Simulation summary

RbAg2F5 in No. 65 was studied in r2SCAN, where its largest local moment equals 0.39 μB, its spontaneous magnetization equals 0.00 T and its E(lowest non-FM order) − E(FM) equals -48 meV per magnetic atom. Within r2SCAN, Rb2NaGdCl6 in No. 14 (remark: the magnetic order is undecided) is found to have a magnetization M of 0.7 μB per atom. Within r2SCAN, AcAg3(PO4)3 in No. 226 is found to have a heat of formation of -1.9 eV/atom. Li4MgSeO6 in C2 was studied in r2SCANh, where its heat of formation equals -1.9 eV/atom. Within HSE06, CuAu2TaTe4 in No. 111 is found to have a theoretical band gap E_g of 1.4 eV. CuAlO2 in R-3m was studied in PET-OMAD, Reuss's bound at 300 K (on a structure that the potential relaxed and DFT didn't), where its bulk modulus in the Reuss approximation at 300 K computed with a machine-learned force field equals 165 GPa. Measurements on CuAlO2 (R-3m) find a bulk modulus of 200 GPa (high-pressure X-ray diffraction). Ba(OH)2·H2O in Pm was studied in r2SCAN, where its density ρ equals 3.73 g/cc, its formation energy ΔE_cp relative to the most competing phases equals 24 meV/atom and its cohesive energy equals 4.08 eV/atom. Experimentally, Ba(OH)2(H2O) (phase not stated) has a density of 3.743 g/cm³ (powder, relative density). Within r2SCAN, Zr3Nb2Si4 in P41212 is found to have a heat of formation of -0.9 eV/atom. NiBi2 in No. 12 was studied in r2SCAN+rVV10, where its mean atomic volume equals 24 Å^3/atom. Within r2SCAN+rVV10, cubic perovskite PbMoO3 in No. 221 is found to have a mean atomic volume of 13 Å^3/atom. Within HSE06, K2AgVSe4 in No. 70 is found to have a theoretical band gap E_g of 1.4 eV. Within r2SCAN+U, Na2Mn3F12 in No. 148 (remark: the magnetic order is undecided) is found to have a largest local moment of 4.11 μB, a spontaneous magnetization of 0.60 T and an E(lowest non-FM order) − E(FM) of 0.0 meV per magnetic atom.